{"compound": "Zr4C2O", "space_group": "C2/m", "method": "r2SCAN meta-GGA", "magnetic moment [μB per atom]": 0.00}
{"compound": "Sc7WMo12O48", "space_group": "P1", "method": "r2SCAN meta-GGA", "density [g/cm³]": 3.26, "energy above competing phases [meV/atom]": 29, "cohesive energy [eV/atom]": 6.11}
{"compound": "Cs2Mo3O10", "space_group": "C2/c", "system": "(100) surface", "method": "r2SCAN meta-GGA", "surface energy [J/m²]": 0.19}
{"compound": "double perovskite strontium gadolinium tantalate", "method": "r2SCAN meta-GGA", "shear modulus [GPa]": 75, "Young's modulus [GPa]": 192}
{"compound": "MnP-type palladium monosilicide", "system": "single technetium impurity atom", "method": "r2SCAN meta-GGA", "heat of solution of Tc on Pd's site [eV]": -1.13, "heat of solution of Tc on Pd's site at saturation [eV]": 0.43, "change of volume by one atom of Tc on Pd's site [Å³]": -1.5, "binding energy of Tc on Pd's site with a vacancy [eV]": -0.60}
{"compound": "PbB2Se4 (211)", "space_group": "I422", "method": "r2SCAN meta-GGA", "surface energy [J/m²]": 0.23}
{"compound": "LuScSiO5", "space_group": "C2/c", "method": "r2SCAN meta-GGA", "density [g/cm³]": 5.46, "energy above competing phases [meV/atom]": 36, "cohesive energy [eV/atom]": 6.97}
{"compound": "Y2Al3", "space_group": "Fdd2", "method": "r2SCAN meta-GGA", "volume [Å³ per atom]": 22.6}
{"compound": "Ho3GaSe2", "space_group": "Immm", "method": "r2SCAN meta-GGA", "density [g/cm³]": 8.35, "energy above competing phases [meV/atom]": 3, "states at Fermi level [per eV per atom]": 0.18}
{"compound": "Nb2Cr2C3", "space_group": "R-3m", "method": "r2SCAN+rVV10", "shear modulus [GPa]": 61, "Young's modulus [GPa]": 166}
{"compound": "ErNiSi3 (131)", "space_group": "Cmmm", "method": "learned potential, on a structure that it relaxed and DFT didn't", "adsorption energy of H by a learned potential, on a structure that it relaxed and DFT didn't [eV]": -0.30, "adsorption energy of CO by a learned potential, on a structure that it relaxed and DFT didn't [eV]": -1.43, "adsorption energy of H less that of CO by a learned potential, on a structure that it relaxed and DFT didn't [eV]": 1.13}
{"compound": "half-Heusler yttrium platinum antimonide", "method": "r2SCAN meta-GGA", "calculated band gap [eV]": 0.46, "experiment": "band gap = 0.16 eV (high-temperature resistivity)"}
{"compound": "DyZnPO", "space_group": "R-3m", "method": "HSE06 hybrid DFT", "remark": "4f levels left out", "calculated band gap [eV]": 1.97}
{"compound": "Y2MgIr2", "space_group": "Immm", "method": "r2SCAN meta-GGA", "magnetic moment [μB per atom]": 0.00}
{"compound": "LiCaSb", "space_group": "F-43m", "system": "H in an interstitial position (H_{i})", "method": "the study of a defect (r2SCAN+rVV10, against HSE06's band edges)", "defect's formation energy in mid-gap, under the growth that favours it [eV]": 1.97}
{"compound": "In4SiO8", "space_group": "C2/m", "method": "DD-RSH-CAM with spin-orbit coupling", "calculated band gap [eV]": 4.13}
{"compound": "Pr3InO", "space_group": "Pm-3m", "method": "r2SCAN meta-GGA", "formation energy [eV per atom]": -1.55}
{"compound": "N2S3O (110)", "space_group": "Cc", "method": "r2SCAN+rVV10", "surface energy [J/m²]": 0.16}
{"compound": "Cu2BeSiTe4", "space_group": "I-42m", "method": "the study of doping limits (r2SCAN+rVV10, against HSE06's band edges)", "n-type doping limit below the conduction-band bottom [eV]": 0.71, "p-type doping limit above the valence-band top [eV]": -0.24}
{"compound": "MnPt2Se6", "space_group": "C2/m", "method": "r2SCAN+rVV10", "formation energy [eV per atom]": -0.50}
{"compound": "Sn7RuW8O32", "space_group": "C2", "method": "r2SCAN meta-GGA", "density [g/cm³]": 7.37, "energy above competing phases [meV/atom]": 89, "cohesive energy [eV/atom]": 5.78}
{"compound": "PuTe3", "space_group": "Cmcm", "method": "r2SCAN+rVV10", "formation energy [eV per atom]": -0.96}
{"compound": "HgGeTe (11-20)", "space_group": "P3m1", "method": "r2SCAN+rVV10", "surface energy [J/m²]": 0.38}
{"compound": "Sr2SnO4 (distrontium stannate)", "space_group": "P4_2/ncm", "method": "DD-r2SCANH with spin-orbit coupling", "excess of the least direct gap over the band gap by DD-r2SCANH [eV]": 0.00}